crystal & space group & system & functional & remark & result & expt. \\
\hline
BaNi2Cu3 & P6/mmm, No. 191 & - & HSE06 hybrid DFT & - & formation energy per atom 0.1 eV/atom & - \\
IrPtSn4 & P4/mmm, No. 123 & -1.6% equibiaxial strain in (001) & r2SCAN meta-GGA & - & (001) out-of-plane strain 1.847 % & - \\
InAl4SbAs4 & R3m & +1% biaxial strain in the (11-20) plane, other dimensions held & DFT (PBEsol) & without LO-TO splitting & highest Γ-point phonon frequency 363 cm⁻¹ & - \\
ordered MgSe0.5Te0.5 & R-3m, No. 166 & under 2 GPa pressure & HSE06 hybrid DFT & - & calculated band gap Eg 1.2 eV & - \\
TaCo2Al & Fm-3m & - & r²SCAN+SOC & - & density of states N(E) averaged over approximately EF ± 0.2 eV 0.211 states/eV per atom; largest on-site spin moment 1.161 Bohr magnetons; magnitude of the largest atomic orbital magnetic moment 0.046 Bohr magnetons & ordered moment = 0.75 μB (for Co) \\
aluminum niobate & F-43m, No. 216 & under 4 GPa pressure & HSE06 hybrid DFT & - & calculated band gap Eg 6.6 eV & - \\
BaTa2As2O11 & R-3m, No. 166 & +1.2% equibiaxial strain in (11-20) & DFT (PBEsol) & - & lowest Γ-point phonon frequency excluding acoustic modes (imaginary reported as negative) -68.73 cm⁻¹; mean high-frequency relative permittivity 3.925; mean long-wavelength refractive index 1.981 & - \\
hafnium ditelluride & R-3m, No. 166 & - & HSE06+D3(BJ) & - & lowest Γ-point phonon frequency excluding acoustic modes (imaginary reported as negative) 96.89 cm⁻¹ & - \\